First-principles data

## MgPb3Se4 in R-3m, +1.5% strain along [1-100], no Poisson relaxation
DFT-PBEsol results
remark: doubtful: the gap is so narrow that the bands may be inverted
hole eff. mass (directional harmonic avg.): 0.134 m0

## PtCdBa in P4/nmm, -1.2% (001) biaxial strain
DFT-r2SCAN results
density of states N(E) averaged over approximately EF ± 0.2 eV: 0.289 states/eV per atom
strain energy per atom: 1.415 meV per atom
average in-plane stress (tensile positive): -0.655 GPa

## Sr2CN2F2 in P-3m1
DFT-HSE06 results
formation energy per atom: -2.27 eV/atom

## C2H8ClNOSi in P-1
HSE06+D3(BJ) results
average volume per atom: 10.8 A^3/atom

## Fe5Ni7 in C2/m
PET-OMat-S (machine-learned potential) results
remark: without LO-TO splitting
highest phonon wavenumber at q = 0 (without LO–TO splitting): 287 1/cm

## GaPdIrFe in F-43m
DFT-PBEsol results
computed E_gap: 0.00 eV

## NbCrCa2O6 in C2/m
DFT-PBEsol results
max. atomic spin moment ms: 2.529 μ_B

## PbZnGe4N2 in P-6m2
r2SCAN-L results
density of states N(E) averaged over approximately EF ± 0.2 eV: 0.379 states/eV per atom

## Al2Ga3As2Sb3 in I-4m2
MACE-MPA-0 (machine-learned potential) results
elastic constant C44: 38.34 GPa
Poisson's ratio (Voigt–Reuss–Hill average): 0.282
estimated Vickers hardness (empirical correlation): 4.170 GPa
speed of sound (longitudinal, polycrystalline): 4.370 km s⁻¹
transverse sound velocity vt of the polycrystalline aggregate: 2.410 km s⁻¹
Debye temperature (elastic): 265.9 K

## Ru5Mo in Cmmm, +1% (001) biaxial strain
DFT-r2SCAN results
longest Ru–neighbour distance in the first coordination sphere: 2.756 Å
out-of-plane strain ε⊥ for the (001) orientation: -1.073 %

## rhombohedral S in R-3, -2.25% biaxial strain in the (11-20) plane
HSE06+D3 results
onset of the high-absorption region (α ≥ 10/μm): 4.303 eV
R at 589 nm: 14.43 %
n(589 nm): 2.225
589 nm extinction coefficient: 0.000
n(193 nm): 2.053
193 nm extinction coefficient: 0.917
measured: unstrained S (α, orthorhombic, Fddd): refractive index = 2.0377 (at 589 nm, orthorhombic)

## rock-salt zinc oxide
TASK results
computed lowest direct bandgap: 3.886 eV
measured: ZnO (P63mc): band gap = 3.4 eV (0 K)

## In5CdPd2 in Amm2
DFT-r2SCAN results
longest Cd–neighbour distance in the first coordination sphere: 2.896 Å

## IrCo3Ni in Imm2, -2% biaxial strain in the (010) plane
DFT-r2SCAN results
total magnetic moment per atom: 0.00 μ_B/atom

## NaF5 in I41/amd, P = 10 GPa
GW (G₀W₀@r2SCAN) results
onset of the high-absorption region (α ≥ 10/μm): 2.101 eV
R at 589 nm: 55.61 %
n(589 nm): 6.829
589 nm extinction coefficient: 0.488
n(193 nm): 0.208
193 nm extinction coefficient: 0.724

## Al2Tl2SeS3 in C2/m
DFT-HSE06 results
computed E_gap: 2.83 eV

## lithium niobite (LiNbO2), under uniaxial strain of +1.5% in the [1-100] direction
DFT-HSE06 results
average volume per atom: 9.5 A^3/atom
measured: unstrained LiNbO2 (P63/mmc): volume = 9.66 Å³/atom (diffraction)

## C4H5N3O5 in P-1, -2.4% biaxial strain in the (001) plane
rVV10 results
strain energy per atom: 1.376 meV per atom
average in-plane stress (tensile positive): -0.967 GPa

## Pb4S2SeTe in I-42m
DFT-r2SCAN results
remark: doubtful
formation energy per atom: -0.39 eV/atom

## RhIrGe4 in P4/mmm
MS-B86bl results
formation energy per atom: -0.34 eV/atom

## TaTiCrC3 in Imm2
SevenNet-0 (machine-learned potential) results
average volume per atom: 10.2 A^3/atom

## In2Y6CN in P4/mmm
OFR2 results
formation energy per atom: -0.94 eV/atom

## SnW2Se4Te2 in P3m1
r2SCAN+rVV10 results
formation energy per atom: -0.32 eV/atom

## BaHOBr in P63mc
DFT-PBEsol results
average volume per atom: 22.8 A^3/atom

## delafossite CuYO2 in R-3m
DFT-r2SCAN results
formation energy per atom: -2.60 eV/atom

## Cu3AlTi in R3m, R3m ordering, 50% unlike pairs
DFT-r2SCAN results
remark: doubtful: a label or description may not fit the structure that was computed
relative energy vs. the R3m ordering with 57% heteroatomic pairs: 6.192 meV per atom

## WNb2TaSe8 in Pmm2
rVV10 results
formation energy per atom: -0.69 eV/atom

## Ga4CaO7 in C2/c, under uniaxial strain of +0.8% in the [100] direction
DFT-PBEsol results
strain energy per atom: 0.199 meV per atom
stress along the uniaxial loading direction (positive for tension): 0.723 GPa

## Ni4PtCo2Fe in Pmmm
DFT-HSE06 results
average volume per atom: 12.1 A^3/atom

## In3Pt in I4/mmm
HSE12 results
remark: without LO-TO splitting
highest phonon wavenumber at q = 0 (without LO–TO splitting): 151 1/cm

## Zn2CdMg3S6 in Cm
DFT-PBEsol results
hole eff. mass (directional harmonic avg.): 0.620 m0

## WSeTe in P-6m2
rev-vdW-DF2 results
relative energy vs. the C2/m ordering with 65% heteroatomic pairs: 15.80 meV per atom